Simulation summary

[HSEsol] CuAgGeS3 in Cm, #8, -1.5% (001) biaxial strain: calculated E_gap = 0.7 eV
[DFT-PBEsol] CsZnP in P-6m2, #187, -2.4% uniaxial deformation along [1-100] (remark: doubtful): electron band mass = 0.20 m₀
[r²SCAN+D3(BJ)] C12H18Cd2Cl4N6Te2 in P-1, #2: G_VRH = 4.91 GPa, polycrystalline Young's modulus (Hill) = 13.00 GPa, VRH Poisson's ratio = 0.323
[rev-vdW-DF2] As2Ga2S3Te3 in R3m, #160: volume = 23 Å³/atom
[DFT-HSE06] CaIrO3 in P6_322, #182, (0001) plane strained biaxially by +1.5%, remaining dimensions unchanged: calculated E_gap = 0.0 eV [experiment: unstrained CaIrO3 (post-perovskite, Cmcm): band gap 0.34 eV (resistivity)]
[SevenNet-0 (machine-learned potential)] Rb2BaIrO4 in P-4m2: volume = 20 Å³/atom
[MACE-MPA-0+D3(BJ) (machine-learned potential)] Mg5HgS4Te2 in P3m1, #156: compression modulus = 46 GPa
[LDA+SOC] PtCuF4 in Immm, #71: calculated E_gap = 0.0 eV
[DFT-r2SCAN] ScNiTiSi2 in C2/m, #12: crystallographic density Dx = 4.623 g/cm^3, average nearest-neighbor distance = 2.422 Å, cell length a = 9.385 Å, unit cell dimension b = 3.919 Å, unit-cell parameter c = 9.232 Å, β angle of the conventional unit cell = 118.5 degrees
[DFT (LDA)] Ru3Co2Al5 in R-3m, at 12 GPa: DOS within ~0.2 eV of EF = 0.608 states/eV per atom
[DFT-HSE06] MnFe4Pt3 in Pm, #6: DOS within ~0.4 eV of EF = 0.328 states/eV per atom, largest local spin magnetic moment μ_spin = 3.965 μ_B
[DFT (LDA)] Ni2CuPb in Fm-3m, #225 (remark: doubtful: it includes the strain energy of another functional's geometry): formation energy per atom = 0.2 eV per atom